Simulation summary

HfTi3N4 (Cmmm) by LDA → bulk modulus B 309 GPa
CuAu6In2 (P42/mnm), (301) surface by r²SCAN → γ_surf 0.76 J m-2
BaSr2O3 (P-3m1, #164), Cs at the Ba position by the study of a defect (r²SCAN, against HSE06's band edges, with one trapped carrier's self-interaction removed) → defect formation energy for a midgap Fermi level, minimized over the allowed atomic chemical potentials -0.03 eV, mid-gap defect formation energy minimised over sites and allowed chemical potentials -0.03 eV
Mg2Cd3S5 (I-4m2) by r²SCAN+rVV10 → cell volume per atom 23.9 Å3/atom
ErSbO4 (P-1, #2) by HSE06 (remark: 4f levels left out) → calculated Eg (direct) 4.36 eV, calculated band gap in the presence of spin-orbit coupling 4.28 eV
BaMn8O16 (P2/c, #13) by r²SCAN+U → cell volume per atom 11.2 Å3/atom
LaBiO2I2 (Pmma, #51) by optB86b-vdW → enthalpy of formation -1.99 eV atom⁻¹
rock-salt lead polonide by optB86b-vdW → enthalpy of formation -0.25 eV atom⁻¹
InGa7Se20 (Cm, #8) by rev-vdW-DF2 → enthalpy of formation -0.37 eV atom⁻¹
MgBeSn2P4 (I-4, #82) by G0W0 with spin-orbit coupling → calculated bandgap 2.02 eV
Er2PCl2 (P-3m1) by r²SCAN+D4 (remark: 4f moments left out) → net magnetic moment μ 0.00 Bohr magnetons per atom
Y2Au (Pnma, #62) by r²SCAN → enthalpy of formation -0.71 eV atom⁻¹
LaPdSn2 (Cmcm, #63) by r²SCAN → theoretical density 7.89 g cm⁻³, cohesive energy Ec 4.46 eV atom⁻¹, DOS at EF 0.42 per eV per atom
Sr(N3)2 (Fddd) by HSE06 with spin-orbit coupling where it matters, averaged at 300 K, over all directions → HSE06 mean hole effective mass mh* 4.88 m_e
rucklidgeite (PbBi2Te4) (R-3m) by HSE06 → calculated bandgap 0.94 eV; vs measured: band gap 0.23 eV (an indirect gap, at 17 K, by angle-resolved photoemission, on a single crystal)
CoSnAs (Pmn2_1, #31) by r²SCAN+rVV10 → net magnetic moment μ 0.00 Bohr magnetons per atom
MgCd2Se2S (Cmc2_1, #36), start: r²SCAN by G0W0@r²SCAN → lowest direct r2SCAN+G0W0 bandgap 2.90 eV, minimum direct gap minus fundamental gap from G0W0 on top of r2SCAN 0.00 eV
Na2MnCr2O6 (C2/m, #12) by r²SCAN+U → enthalpy of formation -2.20 eV atom⁻¹
Y2AgGa (Fm-3m, #225), (111)-oriented surface by r²SCAN → WF 3.10 eV
Sr3In11 (Immm, #71) by r²SCAN+rVV10 → theoretical density 6.50 g cm⁻³, decomposition energy (negative if stable) 3 meV atom⁻¹, cohesive energy Ec 2.92 eV atom⁻¹, DOS at EF 0.35 per eV per atom
K2Ag2Zn15 (R-3m) by r²SCAN → calculated bandgap 0.00 eV
HgC2NH8Br3 (P2_1/m, #11) by r²SCAN+rVV10 → theoretical density 3.78 g cm⁻³, decomposition energy (negative if stable) 30 meV atom⁻¹, cohesive energy Ec 3.34 eV atom⁻¹
Fe7Co24As (Pm-3m, #221) by r²SCAN → maximum on-site magnetic moment 2.92 μ_B, Js 2.03 T, magnitude of the spin polarisation P at the Fermi energy 58 %, energy of the lowest non-ferromagnetic order relative to the ferromagnetic state 144 meV per magnetic atom
NiZr2Te4 (Cm, #8) by HSE06 → calculated bandgap 0.00 eV
CdIn2Ga2P4Se (R3m, #160) by r²SCAN+rVV10 → bulk modulus B 72 GPa
spinel Lu2MgSe4, (310)-oriented surface by r²SCAN → γ_surf 0.70 J m-2
ZnMnIn4S8 (Cm) by r²SCAN+rVV10 → theoretical density 4.33 g cm⁻³, decomposition energy (negative if stable) 89 meV atom⁻¹, cohesive energy Ec 3.66 eV atom⁻¹
TiV (P2_1/m, #11) by r²SCAN → enthalpy of formation 0.04 eV atom⁻¹
Nd2GaTe (Cmcm, #63) by r²SCAN → theoretical density 6.86 g cm⁻³, decomposition energy (negative if stable) 18 meV atom⁻¹, DOS at EF 0.52 per eV per atom
BaCu9Si4 (I4/mcm, #140), (001)-oriented surface by r²SCAN (remark: on (001), C next to Cu, O to Ba, Cu and Si) → r2SCAN energy of CO2 fragments coadsorbed on neighboring sites -1.10 eV
ZnIn2SnO6 (Ibca) by r²SCAN → high-frequency dielectric constant ε∞ (r2SCAN) 4.21
In4SiSb2Te (I-42m) by r²SCAN+rVV10 → theoretical density 5.38 g cm⁻³, decomposition energy (negative if stable) 45 meV atom⁻¹, cohesive energy Ec 3.09 eV atom⁻¹